First-principles data

InB4N4P (#160) / BEEF-vdW / volume 8.9 Å³/atom
LiZnN (F-43m), +0.5% uniaxial strain along [111] / LDA / calculated smallest direct gap 0.745 eV [experiment: unstrained LiZnN (F-43m): band gap = 1.91 eV (at an unstated temperature)]
magnesium vanadium oxide MgVO2 (#12), +1% uniaxial strain along [100] / PBEsol / net magnetization 0.00 μ_B/atom
lead selenide PbSe2 (#140), at 1.5 GPa / LAK / volume 28.1 Å³/atom
Li2PbGeTe4 (#121) / r2SCAN / lowest zone-center optical phonon frequency (negative if imaginary) -47.56 cm-1
Ba4O3 (P-43m) / mBEEF / harmonic mean of the directional hole effective masses 0.570 m_0
indium aluminum phosphide InAlP2 (#115), +1.5% biaxial strain in the (100) plane / r2SCANh / calculated energy gap 2.14 eV [experiment: In0.5Al0.5P (zincblende random alloy, F-43m): smallest direct gap = 2.6 eV (film, low-temperature optical absorption)]
lanthanum oxide LaO (#70) / HSE03 / calculated energy gap 0.00 eV [experiment: LaO (NaCl type, Fm-3m): band gap = 0 eV (metallic, no gap)]
Ti6Co4CuAg intermetallic (#139) / PBEsol+DMFT / largest persistent d-electron local moment in the paramagnet 0.462 μB / highest instantaneous on-site magnetic moment of the d electrons 1.672 μB / quasiparticle mass enhancement 1.531
B1 InAs, -1.5% uniaxial strain along [110] / optB88-vdW / volume 24.3 Å³/atom [experiment: unstrained InAs (F-43m): volume = 27.79 Å³/atom (diffraction)]
FeMnNi intermetallic (#107), on the lattice of FePdNi / PBEsol / average nearest-neighbor distance ⟨dNN⟩ 2.520 Å / avg. NN distance at the Mn site (12 neighbors) 2.609 Å
ScCoAl2 (P4/mmm) / RPA@r2SCAN (remark: doubtful: the cell and its end members may not have kept one structure) / ΔE_mix vs. Pm-3m ScAl and Pm-3m CoAl 173.9 meV atom⁻¹
GeSi5 (#119), -2.4% uniaxial strain along [001], other dimensions held / GFN1-xTB (tight binding) / calculated smallest direct gap 0.366 eV
Li2BiSbO4 (#10) / PBEsol / compression modulus 76 GPa
zinc molybdenum oxide ZnMoO4 (#13) / LDA (remark: doubtful: it includes the strain energy of another functional's geometry) / formation enthalpy -2.17 eV atom⁻¹ [experiment: ZnMoO4 (P-1): formation enthalpy = -1.9687 eV/atom]
rubidium sodium iodide Rb3Na2I5 (#71) / SevenNet-l3i5+D3(BJ) (machine-learned potential) / VRH shear modulus G 6.56 GPa / Young's modulus E in the Hill approximation 17.10 GPa / ν_VRH 0.304 / vL (polycrystal) 2.454 km s⁻¹ / speed of sound (shear waves, polycrystal) 1.302 km s⁻¹ / Debye temperature from elastic constants 126.4 K
Sr2N2H (C2/c) / r2SCAN / density of states within about 0.2 eV of the Fermi energy 0.350 states/eV per atom
Be2Zn3CdSe2Te4 (C2), +2% uniaxial strain along [100] / r2SCAN / lowest zone-center optical phonon frequency (negative if imaginary) 46.98 cm-1
calcium aluminum carbide Ca2AlC4 (#139) / PBEsol (remark: without LO-TO splitting) / highest-frequency Γ mode without LO–TO splitting 813 cm-1
HgAl4As4Se (R3m) / GW (G0W0@r2SCAN) / calculated smallest direct gap 2.042 eV
KNaLiAlH6 (#216) / SevenNet-l3i5 (machine-learned potential) / formation enthalpy -0.22 eV atom⁻¹
hafnium zirconium carbide HfZr3C (#221) / r2SCAN / formation enthalpy -0.31 eV atom⁻¹
strontium thorium fluoride SrThF6 (#148) / SG4 / me* 0.67 m_0
cesium yttrium sulfide CsYS2 (#166) / PBEsol / lowest zone-center optical phonon frequency (negative if imaginary) 63.38 cm-1